Zr2Ga (I4/mcm): calculated and measured properties

Band gap
- lab: 0 eV (C16, a metal, no gap)
- calculated, TPSS: 0.00 eV
- calculated, PW91: 0.00 eV
- calculated, HISS: 0.00 eV
- calculated, v2-sregTM: 0.00 eV
- calculated, PBEsol: 0.00 eV
- calculated, r2SCAN: 0.00 eV
- calculated, optB86b-vdW: 0.00 eV
- calculated, LDA: 0.00 eV
- calculated, HSE06: 0.00 eV
- calculated, optB88-vdW: 0.00 eV
- calculated, r2SCAN+rVV10: 0.00 eV
- calculated, r2SCAN+SOC: 0.00 eV
- calculated, LAK: 0.00 eV
- calculated, PBE: 0.00 eV

Volume
- lab: 20.39 Å³/atom (diffraction)
- calculated, r2SCAN: 20.34 Å³/atom
- calculated, PBE0: 20.33 Å³/atom
- calculated, HISS: 20.37 Å³/atom
- calculated, MS2: 20.07 Å³/atom
- calculated, rev-vdW-DF2: 20.09 Å³/atom
- calculated, BEEF-vdW: 20.58 Å³/atom
- calculated, PET-OMATPES (a learned potential that was trained on r2SCAN), at its own relaxed structure and not DFT's: 20.33 Å³/atom
- calculated, LDA: 19.15 Å³/atom
- calculated, HISS+SOC: 20.37 Å³/atom
- calculated, HSE06: 20.33 Å³/atom
- calculated, r2SCAN-L: 20.37 Å³/atom
- calculated, PBEsol: 19.71 Å³/atom
- calculated, PBE: 20.47 Å³/atom
- calculated, revTPSS: 19.92 Å³/atom

Superconducting temperature
- lab: 0.38 K (C16)
- calculated, r2SCAN: 1.7 K
- calculated, anisotropic Eliashberg theory in r2SCAN: 2.2 K
- calculated, isotropic Eliashberg theory in PBEsol: 1.6 K
- calculated, r2SCAN, by Allen and Dynes formula: 1.9 K
- calculated, isotropic Eliashberg theory in r2SCAN: 2.1 K
- calculated, anisotropic Eliashberg theory in PBEsol: 1.8 K
- calculated, r2SCAN, by McMillan's formula: 1.8 K